DFT results

When RbTiO(AsO4) (Pna21) is measured, a = 13.218, b = 6.65, c = 10.761 Å (10 K, diffraction, on the paper's own axes). DFT (LDA) predicts that RbTiO(AsO4) (Pna21) has a lattice constant a of 13.080 Å, a lattice constant b of 6.586 Å and a lattice constant c of 10.656 Å.

Experimentally, HgCl (I4/mmm) has a = 4.485, c = 10.955 Å (303 K, X-ray powder diffraction). DFT-PBEsol gives HgCl (dimercury dichloride) (I4/mmm) a lattice constant a of 4.447 Å and a lattice constant c of 10.934 Å.